Formula & Symmetry & Case & Theory & Remark & Magnetic moment [μB/atom] & experiment \\
\hline
Co3 Ni2 Ru1 & P3m1 & - & rMS-RPBEl & - & 1.09 & - \\
Al3 Mn1 Rh2 & P4/mmm & using the MnCo2Al3 cell parameters & r²SCAN & - & 0.31 & - \\
L12 FePt3 & Pm-3m & +1.5% uniaxial strain along [110] & r²SCAN & not the ground state & 1.19 & unstrained Fe0.25Pt0.75 (alloy, Fm-3m): saturation moment per atom 0.94 μB (4.2 K, magnetization) \\
Cu1 Fe2 Pd3 & P4/mmm & using the Fe2Pd3Au cell parameters & GGA-PBEsol & - & 1.13 & - \\